First-principles data

Task: estimate the BLYP result for La₂MgIn₉ (P3̄m1, No. 164) (remark: doubtful: it includes the strain energy of another functional's geometry).
Answer: E_f -0.25 eV atom⁻¹

Task: estimate the PET-MAD-S 1.6+D3(BJ) (machine-learned potential) result for a two-dimensional (2D) nanosheet of ordered In₀.₅Ga₀.₅S₀.₅Se₀.₅ (Cm, No. 8) (1 monolayer).
Answer: E_f -0.66 eV atom⁻¹

Q: What does r²SCAN give for Ag₂NiSn (Pmn2₁, No. 31) (remark: doubtful: it includes the strain energy of another functional's geometry)?
A: The E_f is 0.10 eV atom⁻¹.

Task: estimate the SevenNet-0+D3(BJ) (machine-learned potential) result for InGaSe2 (Cm).
Answer: E_f -0.53 eV atom⁻¹

Task: estimate the PBE result for LuZrAu4 (C2/m).
Answer: E_f -0.75 eV atom⁻¹

Q: What does MACE-MPA-0 (machine-learned potential) give for MoTe2 (P21/m) (remark: doubtful: it includes the strain energy of another functional's geometry)?
A: The E_f is -0.26 eV atom⁻¹.
Measurements on it find a formation enthalpy of -84 kJ/mol, or -0.2902 eV/atom (powder, 298.15 K, quoted from O'Hare and Hope).

Q: What does PBEsol give for ordered Al₀.₅Ga₃.₅CO₄ (P1, No. 1)?
A: The E_f is -1.52 eV atom⁻¹.

Q: What does PBEsol give for HfZrTiSiO₈ (P2, No. 3)?
A: The E_f is -3.19 eV atom⁻¹.

Q: What does PET-OMat-S+D3(BJ) (machine-learned potential) give for a two-dimensional (2D) nanosheet of MoSeTe (P3̄m1, No. 164) (1 monolayer)?
A: The E_f is -0.34 eV atom⁻¹.

Task: estimate the PBE+D3(BJ) result for a two-dimensional (2D) nanosheet of Janus PtSSe (P3m1, No. 156) (1 monolayer).
Answer: E_f -0.26 eV atom⁻¹

Q: What does PBEsol give for FeNiB₂ (Pmn2₁, No. 31)?
A: The E_f is -0.41 eV atom⁻¹.

Q: What does SevenNet-0 (machine-learned potential) give for ordered Zr₀.₅Ti₀.₅O₂ (Pmn2₁, No. 31)?
A: The E_f is -3.14 eV atom⁻¹.
As measured, ZrTiO4 (alloy, Pbcn) has a formation enthalpy of -2024 kJ/mol (298.15 K, oxide-melt solution calorimetry).

Task: estimate the LDA result for LaY (P6̄m2, No. 187).
Answer: E_f 0.04 eV atom⁻¹

Q: What does PW91 give for GaAlNAs (R3m, No. 160) (remark: doubtful: it includes the strain energy of another functional's geometry)?
A: The E_f is -0.31 eV atom⁻¹.

Q: What does SevenNet-l3i5 (machine-learned potential) give for PbTi₃ (P6₃/mmc, No. 194)?
A: The E_f is -0.11 eV atom⁻¹.

Q: What does PET-OMat-S (machine-learned potential) give for a sheet of W3TeS5?
A: The E_f is -0.70 eV atom⁻¹.

Q: What does PBEsol give for Ge5Si2C (P3m1)?
A: The E_f is 0.35 eV atom⁻¹.

Task: estimate the PBEsol result for Y₂HfO₅ (Cmcm, No. 63) (remark: doubtful: it includes the strain energy of another functional's geometry).
Answer: E_f -3.72 eV atom⁻¹

Q: What does PBE give for Sr3Ca3Nb2O8 (Fmmm) (remark: doubtful: it includes the strain energy of another functional's geometry)?
A: The E_f is -2.25 eV atom⁻¹.

Task: estimate the MACE-MPA-0 (machine-learned potential) result for moganite (SiO₂).
Answer: E_f -2.97 eV atom⁻¹
Experimentally, SiO2 (phase not stated) has a formation enthalpy of -911 kJ/mol (298 K, crystalline).

Task: estimate the vdW-DF-C09 result for ZrCuSn2 (P4/nmm) (remark: doubtful: it includes the strain energy of another functional's geometry).
Answer: E_f -0.36 eV atom⁻¹

Q: What does PET-MAD-S 1.6+D3(BJ) (machine-learned potential) give for ordered Ta₀.₅Nb₀.₅P (Pc, No. 7)?
A: The E_f is -1.10 eV atom⁻¹.

Q: What does SevenNet-0 (machine-learned potential) give for Ga₄Al₂P₅As (Cm, No. 8)?
A: The E_f is -0.48 eV atom⁻¹.

Task: estimate the PBE result for SnSi₂ (P3m1, No. 156).
Answer: E_f 0.16 eV atom⁻¹

Q: What does MACE-MPA-0 (machine-learned potential) give for AlFe₂Co₃ (P3̄m1, No. 164)?
A: The E_f is -0.24 eV atom⁻¹.

Task: estimate the LDA result for Zr3CN2 (Immm).
Answer: E_f -1.98 eV atom⁻¹

Q: What does MS2 give for ordered CrTa₀.₅Nb₀.₅Se₄ (Pm, No. 6) (remark: doubtful: it includes the strain energy of another functional's geometry)?
A: The E_f is -0.72 eV atom⁻¹.

Q: What does LDA give for TiMoN₂ (P3̄m1, No. 164)?
A: The E_f is -1.43 eV atom⁻¹.

Q: What does r²SCAN give for ordered Mo₀.₇₅W₀.₂₅SSe (R3m, No. 160) (remark: doubtful: it includes the strain energy of another functional's geometry)?
A: The E_f is -0.83 eV atom⁻¹.

Task: estimate the PBE+D3(BJ) result for a two-dimensional (2D) nanosheet of Sb₂Se₂Te (R3m, No. 160) (1 monolayer).
Answer: E_f -0.15 eV atom⁻¹

Q: What does PBE give for zinc-blende CdTe (F-43m) (remark: doubtful: it includes the strain energy of another functional's geometry)?
A: The E_f is -0.43 eV atom⁻¹.
As measured, it has a formation enthalpy of -0.479 eV/atom (zincblende).

Task: estimate the r²SCAN+D3(BJ)-ATM result for a two-dimensional (2D) nanosheet of Bi₃Sb₃Se₄Te₅ (Cm, No. 8) (1 monolayer) (remark: doubtful: it includes the strain energy of another functional's geometry).
Answer: E_f -0.23 eV atom⁻¹